indium monobismuthide (space group P4/nmm); r²SCAN; length of lattice vector a: 4.873 Å; lattice constant c: 5.311 Å; volumetric mass density: 8.527 g/cm^3; mean NN distance: 3.088 Å; minimum first-shell coordination distance d_min of Bi: 3.088 Å; maximum distance from Bi to its first-shell neighbors: 3.088 Å; vs expt.: a = 5, c = 4.77 Å (PH4I type (B10))
C6H11NO2 (space group P-1); r²SCAN+D3(BJ); length of lattice vector a: 5.040 Å; b: 6.319 Å; lattice constant c: 10.82 Å; volumetric mass density: 1.421 g/cm^3; mean NN distance: 1.106 Å; minimum first-shell coordination distance d_min of O: 1.256 Å; vs expt.: a = 5.123, b = 6.374, c = 10.931 Å (293 K, X-ray diffraction, on the paper's own axes)